Calculated properties

## Ga3AlSeTe5 (space group Cm, No. 8), (010) face, 6.2 Å film
DFT-HSE06 results
calculated band gap Eg: 2.0 eV

## Pt2NiCu3 (space group I41/amd), (001) surface, 16.5 Å film
DFT-r2SCAN results
calculated band gap Eg: 0.0 eV

## NiAu (space group P4/nmm, No. 129), (100) face, 11.3 Å film
DFT-HSE06 results
calculated band gap Eg: 0.0 eV

## Ca2Cu3Zn (space group P6_3/mmc, No. 194)
r2SCAN+rVV10 results
calculated band gap Eg: 0.0 eV

## Ta2NbW3Mo6 (space group Immm, No. 71)
HSEsol results
calculated band gap Eg: 0.0 eV

## SrPdAl3 (space group I4mm, No. 107), (100) face, 6.5 Å film
HSEsol results
calculated band gap Eg: 0.0 eV

## AgIn2SbTe2 (space group Cmc2_1, No. 36), (110) face, 13.7 Å film
r2SCAN+D4 results
calculated band gap Eg: 0.7 eV

## Co3PdNi (space group Cmcm, No. 63)
PBEsol+DMFT results
calculated band gap Eg: 0.0 eV

## Ni5Si (space group Cmmm, No. 65), (010) face, 5.1 Å film
PBEsol+DMFT results
calculated band gap Eg: 0.0 eV

## Rh2Co, film, in (0001) orientation,, about 13 Å thick ({111} on the underlying cubic axes)
HSE12s results
calculated band gap Eg: 0.0 eV

## NaYTl2Cl6 (space group R-3, No. 148), (11-20) face, 11.3 Å film
HISS results
calculated band gap Eg: 5.1 eV

## VNiGa (space group I4mm), (110) surface, 15.1 Å film
DFT-HSE06 results
calculated band gap Eg: 0.0 eV

## La6BiSe5 (space group C2/m, No. 12)
DFT-PBEsol results
calculated band gap Eg: 0.0 eV

## Co3Ag2Cu2 (space group R3m, No. 160)
DFT-PBEsol results
calculated band gap Eg: 0.0 eV

## HgZn2S3 (space group Fdd2), (010) surface, 5.9 Å film
BEEF-vdW results
calculated band gap Eg: 1.8 eV

## Pt3Ga (space group I4/mcm), (101) surface, 9.0 Å film
DFT-PBEsol results
calculated band gap Eg: 0.0 eV

## Ga3NPSb (space group P3m1)
DFT-HSE06 results
calculated band gap Eg: 0.0 eV

## BaMgBiH (space group P4/nmm, No. 129)
HSEsol results
calculated band gap Eg: 1.1 eV

## MgGeN2 (space group P2_1/c, No. 14), (010) face, 9.8 Å film
DFT-PBEsol results
calculated band gap Eg: 2.1 eV
experiment: MgGeN2 (Pna21): band gap = 4.28 eV (film, optical transmittance)

## NaLiPb2S3 (space group Cm, No. 8)
DD-r2SCANH+SOC results
calculated band gap Eg: 1.9 eV

## MoRu7 (space group P-6m2, No. 187)
r2SCAN+SOC results
calculated band gap Eg: 0.0 eV

## MoO3 (space group P4/nmm, No. 129)
DFT-r2SCAN results
remark: doubtful: the gap is so narrow that the bands may be crossed or inverted
calculated band gap Eg: 0.1 eV
experiment: MoO3 (orthorhombic alpha-MoO3, Pnma): band gap = 3.2 eV

## Cs2NbSeCl5 (space group I4mm), (100) surface, 10.9 Å film
DFT-HSE06 results
calculated band gap Eg: 2.7 eV

## monoclinic Lu2O3 (space group C2/m, No. 12), (100) face, 17.9 Å film
DFT-HSE06 results
calculated band gap Eg: 4.8 eV
experiment: bulk Lu2O3 (Ia-3): band gap = 5.5 eV (optical edge)